First-principles data

Calculations on chalcopyrite AgAlS2 (I-42d) (+1.5% shear strain between [110] and [001]) with HSE06 yield a conduction-band effective mass of 0.24 m0.
With SevenNet-l3i5 (machine-learned potential), we obtain for tetragonal Ti<sub>3</sub>Fe<sub>4</sub>In (P4/mmm, No. 123) (remark: without LO-TO splitting) a highest-frequency Γ mode without LO–TO splitting of 318 cm⁻¹.
Calculations on ZrSn2S4Se2 (Cm) (+2.4% uniaxial strain along [010]) with LDA yield a conduction-band effective mass of 0.74 m0.
Calculations on orthorhombic RbAuSe (Cmcm, No. 63) ((001)-plane biaxial strain: +2%) with PET-OMAD-S+D3(BJ) (machine-learned potential) yield a mean atomic volume of 29.4 Å³/atom. When unstrained RbAuSe (Cmcm) is measured, the volume is 31.76 Å³/atom (diffraction).
Calculations on trigonal Cd<sub>2</sub>Hg<sub>2</sub>SSe<sub>3</sub> (P3m1, No. 156) with r2SCAN yield a formation energy of -0.52 eV/atom.
Calculations on tetragonal Li<sub>2</sub>O (I4<sub>1</sub>/amd, No. 141) with PBEsol yield a mean atomic volume of 9.1 Å³/atom. As measured, Li2O (Fm-3m) has a volume of 8.19 Å³/atom (diffraction).
With PBEsol, we obtain for rhombohedral In<sub>6</sub>AlP<sub>2</sub>Sb<sub>5</sub> (R3m, No. 160) a formation energy of -0.08 eV/atom.
With PBEsol, we obtain for tetragonal SmCoSn (P4/nmm, No. 129) a mean atomic volume of 22.0 Å³/atom.
Calculations on Ba4SnBr10 (I4/m) with AM05 yield a mean atomic volume of 35.6 Å³/atom.
Calculations on Pt3Ni2 (P-1) (no spin) with vdW-DF2 (remark: doubtful: it includes the strain energy of another functional's geometry) yield a total energy minus that of the run with ferromagnetic starting moments of 109.4 meV per Ni atom.
With TM, we obtain for orthorhombic CsHg<sub>2</sub>AlTe<sub>4</sub> (I222, No. 23) a mean atomic volume of 37.5 Å³/atom.
With PBEsol, we obtain for cubic MnSTe (F-43m, No. 216) a mean atomic volume of 18.4 Å³/atom.